Q: What does hybrid DFT (HSE06) give for Li2AgAsS4 (I-42m) (+3% biaxial strain in the (100) plane)?
A: The calculated electronic band gap is 2.55 eV.

Task: estimate the HSE06+D3(BJ) result for monoclinic YBi3S4Se2 (No. 6).
Answer: calculated electronic band gap 1.56 eV

Task: estimate the M06-2X result for trigonal TlGaAlP3 (No. 156).
Answer: calculated electronic band gap 3.71 eV

Task: estimate the DFT (r2SCAN) result for cubic NiSn (No. 221).
Answer: calculated electronic band gap 0.00 eV

Q: What does DFT (PBEsol) give for cubic MnSTe (No. 216) (at the lattice parameters of ReSTe)?
A: The calculated electronic band gap is 0.00 eV.

Task: estimate the r2SCAN+SOC result for La5YAu4Ga2 (I4mm).
Answer: calculated electronic band gap 0.00 eV

Task: estimate the HSEsol result for rhombohedral Zn7Se5Te2 (No. 160).
Answer: calculated electronic band gap 1.38 eV

Task: estimate the hybrid DFT (HSE06) result for trigonal ScCu2AlO4 (No. 164).
Answer: calculated electronic band gap 3.39 eV

Task: estimate the DFT (LDA) result for monoclinic Y2ScPt6Pd3 (No. 12) (+0.75% biaxial strain parallel to (010)).
Answer: calculated electronic band gap 0.00 eV

Q: What does HISS give for tetragonal LaTi2Si4 (No. 139)?
A: The calculated electronic band gap is 0.00 eV.

Task: estimate the DFT (PBEsol) result for YTlSe2 (R-3m).
Answer: calculated electronic band gap 0.95 eV

Task: estimate the hybrid DFT (HSE06) result for Ca2PdAu (Fm-3m) (+1% biaxial strain in the (110) plane).
Answer: calculated electronic band gap 0.00 eV

Q: What does optPBE-vdW give for tetragonal Nb7Au (No. 123) (at a pressure of 16 GPa)?
A: The calculated electronic band gap is 0.00 eV.

Q: What does DFT (LDA) give for ZnMoN2 (P63/mmc) (-1.5% biaxial strain in the (10-10) plane)?
A: The calculated electronic band gap is 0.36 eV.

Task: estimate the DSH result for cubic calcium chloride (No. 225).
Answer: calculated electronic band gap 8.03 eV
In experiments on CaCl2 (Pnnm), the band gap is 10.5 eV (single crystal, XPS and quantum yield).

Q: What does hybrid DFT (HSE06) give for tetragonal GeTiN2O (No. 107)?
A: The calculated electronic band gap is 1.79 eV.

Task: estimate the hybrid DFT (HSE06) result for B2 ruthenium aluminide (No. 221) (+0.75% biaxial strain parallel to (110)).
Answer: calculated electronic band gap 0.00 eV
Measurements on unstrained RuAl (Pm-3m) find a band gap of 0 eV (metallic, no gap).

Q: What does hybrid DFT (HSE06) give for trigonal MoGeAs (No. 153)?
A: The calculated electronic band gap is 0.00 eV.

Q: What does r2SCAN+D3(BJ) give for monoclinic ordered Ga0.5Al0.5As0.75Sb0.25 (No. 5)?
A: The calculated electronic band gap is 1.23 eV.

Q: What does B3PW91 give for orthorhombic In6NP5 (No. 25)?
A: The calculated electronic band gap is 0.74 eV.

Q: What does M06-SX give for trigonal Mg2ZnSSe2 (No. 156) (at the lattice parameters of Cd2ZnSSe2)?
A: The calculated electronic band gap is 2.85 eV.

Task: estimate the hybrid DFT (HSE06) result for monoclinic Zn2Sn3O8 (No. 12).
Answer: calculated electronic band gap 3.33 eV

Q: What does DFT (PBEsol) give for tetragonal GdOs2Si2 (No. 139)?
A: The calculated electronic band gap is 0.00 eV.

Q: What does DFT (PBEsol) give for cubic AgSn2 (No. 225) (+1.6% biaxial strain parallel to (111))?
A: The calculated electronic band gap is 0.00 eV.

Q: What does GW (G₀W₀@r2SCAN) give for Zn8SeTe7 (P-4m2)?
A: The calculated electronic band gap is 2.21 eV.

Task: estimate the WC result for cubic Ta3InB (No. 221).
Answer: calculated electronic band gap 0.00 eV

Q: What does DD-RSH-CAM+SOC give for monoclinic KTlCu4Nb2S8 (No. 6)?
A: The calculated electronic band gap is 3.03 eV.

Task: estimate the BEEF-vdW result for trigonal TaMo3Se7Te (No. 156).
Answer: calculated electronic band gap 0.00 eV

Task: estimate the r2SCAN+D4 result for orthorhombic SrO3 (No. 41).
Answer: calculated electronic band gap 2.89 eV

Task: estimate the DFT (PBEsol) result for monoclinic tungsten trifluoride (No. 12).
Answer: calculated electronic band gap 0.55 eV

Task: estimate the DFT (LDA) result for trigonal HfPt3S8 (No. 164).
Answer: calculated electronic band gap 0.25 eV

Task: estimate the DFT (PBEsol) result for tetragonal Mo2Ge3 (No. 139).
Answer: calculated electronic band gap 0.00 eV